{"formula": "Mg2S2Se3Zn3", "sg": "Imm2, orthorhombic", "xc": "HSE06", "E_f [eV/atom]": -1.12}
{"formula": "lonsdaleite silicon", "case": "(11-20) biaxial strain, ε = -2.4%", "xc": "PBEsol", "ΔE vs. the undeformed cell [meV per atom]": 15.39, "mean in-plane stress σ_∥ (positive = tensile) [GPa]": -5.124}
{"formula": "Al", "sg": "Im-3m", "xc": "LDA", "average DOS within approximately ±0.2 eV of the Fermi level [states/eV per atom]": 0.420, "average electron speed at the Fermi level [10⁵ m/s]": 16.22}
{"formula": "C5H9NO3S", "sg": "P1, triclinic", "xc": "r2SCAN+D3(BJ)", "unit-cell edge length a [Å]": 4.994, "lattice parameter b [Å]": 5.711, "cell length c [Å]": 6.380, "crystallographic density D_x [g/cm3]": 1.581, "⟨d_NN⟩ [Å]": 1.134, "shortest O–neighbor distance in the first coordination shell [Å]": 1.040, "measured": "a = 5.076, b = 5.858, c = 6.504 Å (250 K, X-ray diffraction, on the paper's own axes)"}
{"formula": "GaN5Sc4", "sg": "I4/m, tetragonal", "xc": "r2SCAN", "hole effective mass (harmonic mean over directions) [mₑ]": 0.404}
{"formula": "Pb2Sb4SiSn", "sg": "I-4, tetragonal", "xc": "PET-MAD-S 1.6 (machine-learned potential)", "lowest Γ-point phonon frequency excluding acoustic modes (imaginary reported as negative) [cm⁻¹]": -50.91}
{"formula": "α-plutonium disilicide", "xc": "HISS", "remark": "not the ground state", "computed VBM–CBM gap [eV]": 0.00}
{"formula": "Ba2O6SnTi", "sg": "P4/mmm, tetragonal", "xc": "PBEsol", "V/N [Å³ per atom]": 13.3}
{"formula": "Ag3Cu4", "sg": "I4/mmm, tetragonal", "xc": "BLYP", "average DOS within approximately ±0.2 eV of the Fermi level [states/eV per atom]": 0.291}
{"formula": "C6Nb2TiW3", "sg": "P4mm, tetragonal", "xc": "rSCAN", "average DOS within approximately ±0.4 eV of the Fermi level [states/eV per atom]": 0.405}
{"formula": "FeNi", "sg": "Pm-3m", "xc": "MEAM (force field)", "V/N [Å³ per atom]": 11.6, "measured": "FeNi (P4/mmm): volume = 11.49 Å³/atom (diffraction)"}
{"formula": "AlCdCu4", "sg": "C2/m, monoclinic", "xc": "PBEsol", "average DOS within approximately ±0.2 eV of the Fermi level [states/eV per atom]": 0.264}
{"formula": "H4P2Yb", "sg": "I4_1/amd, tetragonal", "xc": "PBEsol", "E_f [eV/atom]": -0.32}
{"formula": "copper(II) chromate (CuCrO4)", "sg": "Cmcm, orthorhombic", "case": "ε_[100] = +0.8%, uniaxial", "xc": "r2SCAN", "remark": "doubtful: this method may have relaxed the cell to another structure than the given one", "average DOS within approximately ±0.4 eV of the Fermi level [states/eV per atom]": 0.294}
{"formula": "9R-zinc sulfide", "sg": "R3m, rhombohedral", "xc": "WC", "elastic stiffness coefficient c13 [GPa]": 44.52, "elastic stiffness coefficient c33 [GPa]": 132.1, "elastic stiffness coefficient c44 [GPa]": 23.62, "ν_H": 0.321, "polycrystalline P-wave velocity [km s⁻¹]": 5.169, "aggregate shear-wave velocity V_S [km s⁻¹]": 2.655, "measured": "ZnS (F-43m): Poisson's ratio = 0.318 (isotropic average of measured elastic constants); ZnS (sphalerite, F-43m): longitudinal speed of sound = 5.31 km/s, transverse speed of sound = 2.56 km/s (mean value for mineral)"}
{"formula": "CdF6Hf", "sg": "P4/mmm, tetragonal", "case": "(001) biaxial strain, ε = -1.5%", "xc": "LDA", "V/N [Å³ per atom]": 18.1}
{"formula": "Cd6S2SeTe3", "sg": "P3m1, trigonal", "case": "ε = +2% along [0001], all other strain components zero", "xc": "HSE06", "computed minimum direct band gap [eV]": 0.869, "ΔE vs. the undeformed cell [meV per atom]": 2.532, "longitudinal stress in uniaxial tension (+) or compression (−) [GPa]": 1.549}
{"formula": "CdHgTe4Zn2", "sg": "Pm, monoclinic", "case": "+2.4% (001) biaxial strain, out-of-plane dimension fixed", "xc": "r2SCAN", "hole effective mass (harmonic mean over directions) [mₑ]": 0.173, "mean in-plane stress σ_∥ (positive = tensile) [GPa]": 2.234}
{"formula": "K5CoSeO2", "sg": "P4/mmm", "xc": "r2SCAN", "E_f [eV/atom]": -1.28}
{"formula": "Au2CaGa2Sr", "sg": "P-3m1, trigonal", "case": "ε_[0001] = -2%, uniaxial", "xc": "LDA", "remark": "doubtful: the k-mesh, or the interpolation on it, may be too coarse", "average DOS within approximately ±0.2 eV of the Fermi level [states/eV per atom]": 0.568}
{"formula": "Ga4AlAsP4", "sg": "Imm2", "case": "+2.25% shear strain between [100] and [010]", "xc": "PBEsol", "computed minimum direct band gap [eV]": 1.275}
{"formula": "AlCl2Ge8H19N2", "sg": "P2_1, monoclinic", "xc": "rVV10", "E_f [eV/atom]": -0.07}
{"formula": "CoCuIn", "sg": "I4mm, tetragonal", "case": "at a pressure of 4 GPa", "xc": "optB88-vdW", "average DOS within approximately ±0.2 eV of the Fermi level [states/eV per atom]": 0.665, "average electron speed at the Fermi level [10⁵ m/s]": 3.062}
{"formula": "TaNbVN3", "sg": "P3m1", "xc": "r2SCAN-L", "V/N [Å³ per atom]": 10.2}